We ran WC on cubic Hf3TaN (Pm-3m, no. 221) and found that its E_f is -0.73 eV per atom. We ran SCAN+rVV10 on cubic Fr2KYI6 (Fm-3m, no. 225) and found that its average volume per atom is 49.4 Å^3/atom. When rhombohedral Be3CdS2Se2 (R3m, no. 160) is calculated with SevenNet-l3i5 (machine-learned potential), the c44 is 23.20 GPa, the ν_VRH is 0.326, the polycrystalline longitudinal sound velocity is 5.276 km s⁻¹, the polycrystalline transverse sound velocity is 2.682 km s⁻¹ and the elastic Debye temperature θ_D is 340.1 K. When TiZn2Sn (P4/mmm) is calculated with hybrid DFT (HSE06), the B_0 is 102 GPa. We ran r2SCAN+SOC on hexagonal ZrGe2 (zirconium digermanide) (P6_222, no. 180) and found that its average volume per atom is 18.1 Å^3/atom. In the lab, ZrGe2 (Cmcm) shows a volume of 17.78 Å³/atom (diffraction). When tetragonal K2HgSiSe4 (I-42m, no. 121) (ε_[001] = -2.4%, uniaxial) is calculated with PET-MAD-S 1.6 (machine-learned potential), the strain energy is 3.518 meV atom⁻¹ and the uniaxial stress (+ tensile, − compressive) is -1.686 GPa. We ran PET-MAD-S 1.6 (machine-learned potential) on monoclinic Ba2Cu2STeSe (Cm, no. 8) (+2% equibiaxial strain in (001), other strain components zero) (remark: without LO-TO splitting) and found that its ω_max(Γ) is 247 cm-1. When monoclinic ZrNbSe2Te2 (P2/m, no. 10) is calculated with DFT-LDA, the DOS within ~0.2 eV of E_F is 0.513 states/eV per atom. We ran DFT (PBEsol) on rhombohedral Hf2NiAl3 (R-3m, no. 166) and found that its ρλ figure of merit for c-axis transport is 10.84 10⁻¹⁶ Ω m². We ran TPSSh on orthorhombic copper germanate (ε_[010] = -1%, uniaxial) (remark: not the ground state) and found that its net spin moment is 0.20 μB per atom. We ran DFT (r2SCAN) on monoclinic SrGa2O4 (strontium gallate) (C2, no. 5) (constrained to the SrAl2O4 lattice) and found that its lowest zone-centre optic mode frequency (negative when imaginary) is 76.90 cm-1, its average ε_∞ is 3.212 and its polarization-averaged long-wavelength refractive index is 1.792. When tetragonal Sc2RuZn2 (I4/mmm, no. 139) is calculated with PBEsol+DMFT, the largest persistent d-electron local moment in the paramagnet is 0.072 μB, the largest equal-time local magnetic moment of any d shell is 1.437 μB and the quasiparticle mass enhancement factor m*/m_b is 1.031. We ran DFT (PBEsol) on cubic Cu6Zn2N (Fm-3m, no. 225) (remark: without LO-TO splitting) and found that its ω_max(Γ) is 523 cm-1. We ran PET-OMat-S+D3(BJ) (machine-learned potential) on orthorhombic P2Se5 (phosphorus pentaselenide) (Fdd2, no. 43) (remark: without LO-TO splitting) and found that its ω_max(Γ) is 405 cm-1. When cubic TiMnCoGe (F-43m, no. 216) is calculated with GAM, the E_f is -0.37 eV per atom. When monoclinic Rb2YScSe4 (P2/m, no. 10) is calculated with DFT (r2SCAN), the average volume per atom is 29.2 Å^3/atom. When ZrNiCuAl (P-3m1) is calculated with hybrid DFT (HSE06), the lowest zone-centre optic mode frequency (negative when imaginary) is 123.6 cm-1. When orthorhombic TaIr (Cmcm, no. 63) is calculated with DFT (r2SCAN), the electron-phonon coupling constant λ is 0.616 and the electron mean free path at 300 K is 6.901 nm. When tetragonal InBi (indium bismuthide) (P4/nmm, no. 129) (shear strain of +0.75% between the [100] and [001] directions) is calculated with DFT (PBEsol), the mean NN distance is 3.124 Å, the shortest center-to-vertex distance in the In coordination polyhedron is 3.124 Å and the largest In–ligand distance in the first coordination shell is 3.830 Å. When orthorhombic LaYZnGa (Imm2, no. 44) is calculated with TM, the DOS within ~0.4 eV of E_F is 0.754 states/eV per atom. When monoclinic Sr6Bi3IBr2 (C2/m, no. 12) (+4.5% (001) biaxial strain) is calculated with MACE-MPA-0 (machine-learned potential) (remark: without LO-TO splitting), the ω_max(Γ) is 112 cm-1. We ran DFT (r2SCAN) on rhombohedral ScNiF6 (R-3, no. 148) (under 6 GPa) and found that its largest local spin magnetic moment μ_spin is 2.246 μB. When rhombohedral AuAgBr6 (R-3, no. 148) is calculated with DFT-LDA, the E_f is -0.38 eV per atom. When rhombohedral SnSe2 (tin diselenide) (R-3m, no. 166) is calculated with optB88-vdW, the average volume per atom is 27.4 Å^3/atom. Experiment gives SnSe2 (P-3m1) a volume of 25.74 Å³/atom (diffraction). When tetragonal ZnRhIn2 (P4/mmm, no. 123) is calculated with SevenNet-0 (machine-learned potential), the B_0 is 100 GPa. When orthorhombic HfZr2Co3Zn3In3 (Imm2, no. 44) is calculated with PET-OMat-S (machine-learned potential), the average volume per atom is 16.5 Å^3/atom. We ran DFT (PBEsol) on orthorhombic TiRu7 (Fmm2, no. 42) and found that its lowest zone-centre optic mode frequency (negative when imaginary) is 123.1 cm-1, its electron-phonon coupling constant λ is 0.599 and its electron mean free path at 300 K is 3.871 nm. We ran optB86b-vdW on Lu2Sc2S4Br3Cl (Fmm2) and found that its hole effective mass (harmonic mean over directions) is 0.603 m0. When orthorhombic NaBiHf2O6 (Imm2, no. 44) (ε_[001] = -1%, uniaxial) is calculated with DFT (r2SCAN), the strain energy is 0.738 meV atom⁻¹ and the uniaxial stress (+ tensile, − compressive) is -1.785 GPa. When monoclinic Cs2Rb2Au2HCl (P2/m, no. 10) is calculated with HISS, the electron band mass is 0.59 m0. When trigonal VMn3Sn2C2 (P3m1, no. 156) is calculated with PET-OMat-S (machine-learned potential), the c44 is 49.89 GPa, the ν_VRH is 0.288, the polycrystalline longitudinal sound velocity is 5.128 km s⁻¹, the polycrystalline transverse sound velocity is 2.796 km s⁻¹ and the elastic Debye temperature θ_D is 395.7 K. When rhombohedral KClF6 (R-3, no. 148) is calculated with DFT-LDA, the average volume per atom is 12.6 Å^3/atom.